First-principles data

CsCu₃TiSe₄ (space group P2₁/m, no. 11) was studied in r2SCAN+rVV10, where its calculated energy band gap equals 1.42 eV.
the (001) Ag₂Te₂S surface (space group C2/m, no. 12) was studied in r2SCAN+rVV10, where its E_vac − EF equals 5.07 eV.
Within G₀W₀@r2SCAN, SrGa₄O₇ (space group C2/c, no. 15) (start: r²SCAN) is found to have a minimum direct band gap Eg (G0W0 on r2SCAN) of 5.30 eV and a G₀W₀/r²SCAN gap difference Eg(direct) − Eg(fundamental) of 0.02 eV.
Within r2SCAN+rVV10, Hg₂BeTe₃ (space group Cc, no. 9) is found to have a volume of 29.9 Å³ per atom.
Within r2SCAN+U, V₃O₇ (trivanadium heptoxide) (space group C2/c, no. 15) is found to have a shear modulus G of 50 GPa and an E of 125 GPa.
Within r2SCAN+rVV10, Ag₂MgSiTe₄ (space group I4̄2m, no. 121) is found to have a formation energy per atom of -0.29 eV per atom.
GdAlO3 perovskite (space group Pnma) was studied in DFT (r2SCAN), where its MFP below which phonons contribute 50% of κ_lat at room temperature (r²SCAN, BTE) equals 82.9 nm and its four-phonon scattering rate of heat-carrying phonons normalized to their total rate at room temperature (Boltzmann equation, r2SCAN functional) equals 4.7 %.
Within DFT (r2SCAN), the (100) surface of CoNi3Si8 (space group Pm-3m) (no spin) is found to have an E_vac − EF of 4.64 eV.
Within r2SCAN+U, CsO₃ (cesium ozonide) (space group P2₁/c, no. 14) (remark: the magnetic order is undecided) is found to have a magnetic moment per atom of 0.00 μ_B/atom.
Within DFT (r2SCAN), Hf₃Ge₂ (space group P4/mbm, no. 127) is found to have a charge-current spin polarization Pj (majority spin positive) of 0.00 %, a smallest unscreened plasma frequency for any polarisation direction of 3.30 eV, a free-carrier plasma frequency along the direction where it is highest of 3.75 eV, a ρλ product of 16.1 10⁻¹⁶ Ω m², a ρλ along the best axis of 13.2 10⁻¹⁶ Ω m² and a ρ0λ along the worst transport axis of 18.2 10⁻¹⁶ Ω m².
Zr3Zn3N (space group Fd-3m) was studied in DFT (r2SCAN), where its second-largest principal plasma energy ħω_p as a fraction of the largest equals 1, its solar absorptance of a flat surface equals 46 %, its daylight transmittance at a film thickness of 200 nm equals 0.00 %, its plasmonic FOM (−Re ε/Im ε) at 555 nm equals 0.00, its power reflection coefficient at 555 nm equals 49 % and its variation of reflectance R with polarisation at 555 nm equals 0 points.
MnAuSn (space group F4̄3m, no. 216) was studied in DFT (r2SCAN), where its mass per unit volume equals 9.64 g/cm³, its energy above the lowest-energy combination of other phases equals -28 meV atom⁻¹, its crystal binding energy relative to isolated atoms equals 3.56 eV per atom and its electronic DOS g(EF) equals 0.28 per eV per atom.
The (010) surface of KCdAuSe2 (space group Cmme) was studied in r2SCAN+rVV10, where its surface energy γ equals 0.31 J/m2.
Rh₃Te₂ (space group Cmcm, no. 63) was studied in vdW-DF3-opt2, where its magnetic moment per atom equals 0.00 μ_B/atom.
SrHfO3 (space group Pnma) was studied in r2SCAN+rVV10, where its calculated energy band gap equals 4.78 eV. In experiments on SrHfO3 (Pnma), the band gap is 6.1 eV (film, spectroscopic ellipsometry).
Sc2TeS2 (space group Immm) was studied in BSE on r2SCAN, where its S K-edge XLD equals 0.13 Mb and its energy of the first S K-edge peak below the conduction band minimum (BSE) equals -1.3 eV.
La₃AlO₆ (space group Cmc2₁, no. 36) was studied in r2SCANh, where its formation energy per atom equals -3.66 eV per atom.
The (10-10) surface of LuTa7O19 (space group P-6c2) was studied in DFT (r2SCAN), where its surface energy γ equals 1.21 J/m2.
Within hybrid DFT (HSE06), Ba₃Sr₄O₇ (space group Immm, no. 71) is found to have a calculated energy band gap of 3.85 eV.
FeSi-type ruthenium monosilicide (space group P2₁3, no. 198) was studied in Boltzmann equation in the hybrid HSE06, where its HSE06 BTE fraction of phonon thermal conductivity arising from intermode tunneling at room temperature equals 0.49 %, its ratio of maximum to minimum directional lattice thermal conductivity at room temperature from the Boltzmann transport equation with HSE06 equals 1.00, its HSE06 Boltzmann-transport lattice thermal conductivity κl along the poorest-conducting direction at room temperature equals 19.63 W/mK, its HSE06 average phonon linewidth-to-frequency ratio at room temperature equals 0.5 % and its HSE06-BTE ⟨κl⟩ at room temperature equals 19.63 W/mK.
Within r2SCAN+rVV10, Ba₂ZnSb₂ (space group Ibam, no. 72) is found to have a mass per unit volume of 5.46 g/cm³, an energy above the lowest-energy combination of other phases of -58 meV atom⁻¹ and a crystal binding energy relative to isolated atoms of 3.42 eV per atom.
Within a calculation of effective masses (r2SCAN on HSE06's structure, without spin-orbit coupling), TiSiO4 (space group I41/amd) is found to have a conduction-band density of states effective mass of 17.22 m₀, a hole density-of-states effective mass of 2.16 m₀, an average effective mass of holes of 1.95 m₀, a smallest splitting between the lowest and next conduction bands near the conduction band minimum of 0.00 eV, an electron effective mass in the lightest direction of 4.72 m₀ and an effective electron mass mn* in the direction of largest mass of 7.90 m₀.
kyawthuite (BiSbO4) (space group C2/c) was studied in HSE06+D3, where its volume equals 12.6 Å³ per atom. Experimentally, it has a volume of 12.86 Å³/atom (293 K, diffraction).
Within DFT (r2SCAN), Y4N3 (space group R-3m) is found to have a magnetic moment per atom of 0.00 μ_B/atom.
Pb2Tm6MnS14 (space group P3) was studied in hybrid DFT (HSE06) (remark: 4f levels left out), where its calculated smallest direct gap equals 1.24 eV.
the (131) Zr₃FeN surface (space group Cmcm, no. 63) was studied in DFT (r2SCAN), where its surface energy γ equals 1.96 J/m2.
Within the Bethe-Salpeter equation for an X-ray absorption spectrum (on r2SCAN's bands), Pb₂MoO₅ (dilead molybdate) (space group C2/m, no. 12) (remark: at one of O's 4 sites) is found to have a BSE absorption cross-section at the first O K-edge peak of 2.89 Mb.
Within DFT (r2SCAN), LuP3O9 (space group Cc) is found to have a bulk modulus B0 of 39 GPa.
Within Slack's formula on r2SCAN's elastic constants, Na₆MgCl₈ (space group Fm3̄m, no. 225) is found to have a κ_lat at room temperature from Slack's equation of 2.06 W/mK.
Within r2SCAN+rVV10, the (100) Ba₃In₂O₆ surface (space group I4/mmm, no. 139) is found to have a surface energy γ of 0.98 J/m2.
Within r2SCAN0, scheelite-type CaMoO4 (space group I41/a) (no spin) is found to have a formation energy per atom of -2.70 eV per atom. In the lab, CaMoO4 (I41/a) shows a formation enthalpy of -1541.4 kJ/mol (single crystal, 298 K).
Ge₂Te₃ (space group P3̄1m, no. 162) was studied in DFT (r2SCAN), where its magnetic moment per atom equals 0.00 μ_B/atom.